DFT results

Pb<sub>4</sub>CGe<sub>3</sub> [P3m1] | SevenNet-l3i5 (machine-learned potential) (remark: doubtful: it relaxed to a cell whose proportions differ from the given one's by over 8%; without LO-TO splitting) | ω<sub>max</sub>(Γ): 399 1/cm
Sc2FeAg [P4/mmm] | SevenNet-0 (machine-learned potential) | arithmetic mean of the Voigt and Reuss shear moduli: 11.09 GPa | Hill-averaged Young's modulus: 31.54 GPa | single-crystal elastic constant C11: 128.3 GPa | single-crystal elastic constant C12: 51.64 GPa | single-crystal elastic constant C13: 47.48 GPa | single-crystal elastic constant C33: 80.23 GPa
RbCrVCl6 [P-31c], +1% biaxial strain in the (0001) plane | PBEsol | largest local magnetic moment (spin contribution): 2.936 μB | ΔE vs. the undeformed cell: 0.898 meV atom⁻¹ | direction-averaged in-plane stress σ<sub>ip</sub> (positive for tension): 0.543 GPa
Y<sub>3</sub>Al<sub>5</sub>O<sub>12</sub> [Ia-3d], at the lattice parameters of Y<sub>3</sub>Fe<sub>5</sub>O<sub>12</sub> | r2SCAN | nearest-neighbor distance averaged over all atoms: 1.910 angstrom | average first-shell bond length around the Al site: 1.897 angstrom
La<sub>5</sub>AgSe<sub>8</sub> [I-4] | vdW-DF2 (remark: doubtful: it includes the strain energy of another functional's geometry) | ΔE<sub>f</sub>: -1.8 eV atom⁻¹
Rb<sub>2</sub>NiPbO<sub>4</sub> [P2/m] | CHGNet 0.3.0 (machine-learned potential) | bulk modulus B<sub>0</sub>: 73 GPa
WTeO<sub>6</sub> [P3] | HSEsol | absorption edge at α = 10 μm⁻¹: 3.986 eV | R(589 nm): 16.52 % | n(589 nm): 2.370 | absorption index k at 589 nm: 0.000 | n(193 nm): 1.606 | absorption index k at 193 nm: 1.264
rock-salt CdTe, -1.5% (111) biaxial strain | optB88-vdW | electronic DOS in a window of about ±0.2 eV centered on the Fermi energy: 0.500 states/eV per atom | ⟨v<sub>F</sub>⟩: 5.636 10⁵ m/s
LiSc2Ni [P4/mmm] | r2SCAN | mass per unit volume: 3.415 g cm⁻³ | nearest-neighbor distance averaged over all atoms: 2.823 angstrom | length of lattice vector a: 3.194 angstrom | unit-cell edge length c: 7.412 angstrom | ⟨d<sub>NN</sub>⟩ (Li site, 12-fold coordination): 3.169 angstrom
La<sub>2</sub>Au<sub>4</sub>AgSn<sub>3</sub> [P-4m2] | HSE06 | ΔE<sub>f</sub>: -0.6 eV atom⁻¹
CuZr2Sb3 [P-4m2] | r2SCAN | mass per unit volume: 7.626 g cm⁻³ | nearest-neighbor distance averaged over all atoms: 2.888 angstrom | length of lattice vector a: 3.927 angstrom | unit-cell edge length c: 8.633 angstrom | ⟨d<sub>NN</sub>⟩ (Zr site, 9-fold coordination): 2.989 angstrom [experimental value: a = 3.94 Å (powder X-ray diffraction)]
AuAg6 [R-3m] | r2SCAN | electronic DOS in a window of about ±0.2 eV centered on the Fermi energy: 0.268 states/eV per atom
ordered Ni<sub>2</sub>CuIn<sub>0.5</sub>Ga<sub>0.5</sub> [I4/mmm], at the lattice parameters of Pt<sub>4</sub>Cu<sub>2</sub>InGa | r2SCAN | magnetic moment per atom: 0.0 μB per atom
Ga<sub>5</sub>NPAs<sub>3</sub> [P1], Cm-type order, 37% pairs of dissimilar atoms | HSE06 | calculated E<sub>gap</sub>: 0.7 eV
Ca<sub>2</sub>SF<sub>2</sub> [P-3m1] | TASK | effective mass of electrons: 0.85 m₀
SrPbTeO<sub>6</sub> [P312], at the lattice parameters of SrSnTeO<sub>6</sub> | r2SCAN | arithmetic mean of the Voigt and Reuss shear moduli: 41.55 GPa | Hill-averaged Young's modulus: 111.1 GPa | single-crystal elastic constant C11: 222.9 GPa | single-crystal elastic constant C12: 138.0 GPa | single-crystal elastic constant C13: 72.25 GPa